Within DFT-HSE06, HgZnSeS (R3m) is found to have a calculated min. direct gap of 1.23 eV.
Within DFT-HSE06, cotunnite-type calcium dihydride is found to have a calculated min. direct gap of 4.87 eV.
monoclinic IrLa2O6 (No. 14) was studied in DFT-r2SCAN, where its calculated min. direct gap equals 0.85 eV and its calculated energy gap including spin-orbit interaction equals 0.72 eV.
Within DFT-HSE06, monoclinic CdCu2GeSTe3 (No. 8) is found to have a calculated min. direct gap of 0.84 eV, a mass density of 5.70 g/cc and an energy relative to the most stable decomposition products of 24 meV/atom.
triclinic P2PtSi3 (No. 1) was studied in DFT-HSE06, where its calculated min. direct gap equals 1.70 eV.
Within DFT-HSE06, kieserite (MgSO4·H2O) is found to have a calculated min. direct gap of 7.77 eV.
Within DFT-HSE06, LiSbS2 (C2/c) is found to have a calculated min. direct gap of 1.00 eV and a calculated energy gap including spin-orbit interaction of 0.89 eV.
trigonal InSe3Si (No. 162) was studied in DFT-HSE06, where its calculated min. direct gap equals 2.20 eV, its mass density equals 4.53 g/cc and its energy relative to the most stable decomposition products equals -8 meV/atom.
Within DFT-HSE06, Ba2Te3 (P-1) is found to have a calculated min. direct gap of 1.45 eV.
Within DFT-HSE06, BaSiTe3 (P-1) is found to have a calculated min. direct gap of 1.56 eV and a calculated energy gap including spin-orbit interaction of 1.42 eV.
Within DFT-HSE06, BaSrS2 (P4/mmm) is found to have a calculated min. direct gap of 3.24 eV, a mass density of 3.94 g/cc and an energy relative to the most stable decomposition products of 33 meV/atom.
In the lab, ZnTe (F-43m) shows a band gap of 2.25 eV (zinc blende) and a density of 5.51 g/cm³ (cubic, 298 K). cubic ZnTe (zinc telluride) (No. 216) was studied in r2SCANh, where its calculated min. direct gap equals 2.34 eV, its mass density equals 5.61 g/cc and its energy relative to the most stable decomposition products equals -428 meV/atom.
When CaAlSiN3 (orthorhombic, Cmc21) is measured, the band gap is 4.91 eV. Within DFT-HSE06, monoclinic CaAlSiN3 (calcium aluminum silicon nitride) (No. 9) is found to have a calculated min. direct gap of 4.76 eV.
BeCdGe2P4 (I-4) was studied in DFT-HSE06, where its calculated min. direct gap equals 2.01 eV and its calculated energy gap including spin-orbit interaction equals 1.68 eV.
half-Heusler NbRuSb was studied in DFT-HSE06, where its calculated min. direct gap equals 2.33 eV.
orthorhombic TiO(SO4) (titanium(IV) oxysulfate) (No. 62) was studied in DFT-r2SCAN, where its calculated min. direct gap equals 2.59 eV.
cubic Cr4MnS8Zn (No. 216) was studied in DFT-r2SCAN, where its calculated min. direct gap equals 0.99 eV.
In experiments on MgGa2Se4 (I-4), the band gap is 2.96 eV (defect chalcopyrite-like, tetragonal, powder, 300 K, UV-Vis-NIR diffuse reflectance). Within DFT-HSE06, defect chalcopyrite magnesium gallium selenide is found to have a calculated min. direct gap of 2.91 eV and a calculated energy gap including spin-orbit interaction of 2.77 eV.
Within DFT-HSE06, monoclinic CaIO2Sb (No. 11) is found to have a calculated min. direct gap of 4.26 eV.
Within HSEsol, Cu5O2(AsO4)2 (P-1) is found to have a calculated min. direct gap of 3.26 eV, a mass density of 5.40 g/cc and an energy relative to the most stable decomposition products of 5 meV/atom.
Within DFT-HSE06, MgHgTe2 (I-42d) is found to have a calculated min. direct gap of 1.57 eV and a calculated energy gap including spin-orbit interaction of 1.28 eV.
Within DFT-HSE06, cubic Mg2FeH6 (dimagnesium iron hexahydride) (No. 225) is found to have a calculated min. direct gap of 4.25 eV.
Within DFT-HSE06, monoclinic BaFSe (No. 12) is found to have a calculated min. direct gap of 2.98 eV.
trigonal Al4Fe2O9 (No. 165) was studied in DFT-HSE06, where its calculated min. direct gap equals 3.99 eV, its mass density equals 4.46 g/cc and its energy relative to the most stable decomposition products equals 40 meV/atom.